DFT results

Within rVV10, 6R-plumbous iodide is found to have a mean atomic volume of 43.0 A^3/atom. As measured, it has a volume of 41.84 Å³/atom (diffraction).
CrIr3 in Pm-3m was studied in DFT (PBEsol), where its mean atomic volume equals 13.5 A^3/atom.
Within rigid-ion Morse (force field), SrAl2TiO6 in Imm2 ((010) biaxial strain, ε = -3%) is found to have a mean atomic volume of 10.1 A^3/atom.
Within DFT (LDA), ordered AlTe0.5Se0.5 in P63mc is found to have a mean atomic volume of 27.1 A^3/atom.